* Ca3GeO (Imma), -1% uniaxial strain along [100]: r2SCAN+D3(BJ)-ATM average volume per atom 20 Å^3/atom [measured: unstrained Ca3GeO (Pm-3m): volume = 21.14 Å³/atom (diffraction)]
* perovskite LaLuO3: DFT-PBEsol electron band mass 1.89 m0